First-principles data

- trigonal HfZrGeO6 (P3m1): r²SCAN cell volume per atom 10.2 Å3/atom
- orthorhombic Ga5AsSb4 (Imm2), uniaxial [100] strain of +0.75%: MACE-MPA-0 (machine-learned potential) cell volume per atom 28.7 Å3/atom
- trigonal Ba2SrTi3O9 (P3m1): rigid-ion Morse (force field) (remark: doubtful) cell volume per atom 12.6 Å3/atom
- hexagonal InS (indium monosulfide) (P6_3/mmc): PBE+D3(BJ) cell volume per atom 26.1 Å3/atom [experimental value: InS (Pnnm): volume = 23.29 Å³/atom (diffraction)]
- hexagonal Cs3FBr2 (P-6m2): GGA-PBE cell volume per atom 42.5 Å3/atom
- monoclinic SnSi5C4Ge2 (Cm), +2.25% isotropic strain within the (010) plane: SevenNet-l3i5 (machine-learned potential) cell volume per atom 15.0 Å3/atom
- Sc12MnCoTe4 (P-62m), +1.5% biaxial strain in the (0001) plane: MACE-MPA-0 (machine-learned potential) cell volume per atom 22.4 Å3/atom
- monoclinic InGa2AlP4 (Pm): GGA-PBE cell volume per atom 22.2 Å3/atom
- monoclinic HfGe2SiO8 (C2): MACE-MPA-0 (machine-learned potential) cell volume per atom 18.1 Å3/atom
- tetragonal PbSnSeTe (P4/mmm), +3% isotropic strain within the (001) plane: SCAN cell volume per atom 32.6 Å3/atom
- tetragonal Na6PbO5 (I4mm): GGA-PBE cell volume per atom 14.4 Å3/atom [experimental value: volume = 13.72 Å³/atom (diffraction)]
- orthorhombic AgInSSe (I2_12_12_1): GGA-PBE cell volume per atom 27.0 Å3/atom
- trigonal Ga5AlN4P2 (P3m1): PET-MAD-S 1.6 (machine-learned potential) cell volume per atom 13.8 Å3/atom
- orthorhombic TeSe (Imma): PET-MAD-S 1.6 (machine-learned potential) cell volume per atom 27.6 Å3/atom
- Tl2WCl6 (Fm-3m): PET-OMAD-S (machine-learned potential) cell volume per atom 25.2 Å3/atom
- orthorhombic ZrSi2O6 (C222), +2.4% isotropic strain within the (001) plane: LDA cell volume per atom 17.2 Å3/atom
- orthorhombic WMoRu5Ir (Amm2): PET-OMat-S (machine-learned potential) cell volume per atom 14.3 Å3/atom
- Ir2TlGe2 (P-3m1): GGA-PBEsol cell volume per atom 18.0 Å3/atom
- orthorhombic Pb4S2SeTe (Cmmm), uniaxial [010] strain of -2%: GGA-PBEsol cell volume per atom 27.9 Å3/atom
- tetragonal TaNbSe8 (P422), +1.6% isotropic strain within the (001) plane: GGA-PBEsol cell volume per atom 22.7 Å3/atom
- HoEuNi8B2 (P6/mmm): PBE+U cell volume per atom 12.6 Å3/atom
- Sn2Ge3SSe4 (Cm), +0.5% biaxial strain in the (001) plane: r²SCAN cell volume per atom 25.1 Å3/atom
- monoclinic LaVS4 (P2/m): PBE+D3(BJ) cell volume per atom 19.4 Å3/atom
- bcc gold: AM05 cell volume per atom 17.2 Å3/atom [experimental value: Au (Fm-3m): volume = 16.96 Å³/atom (diffraction)]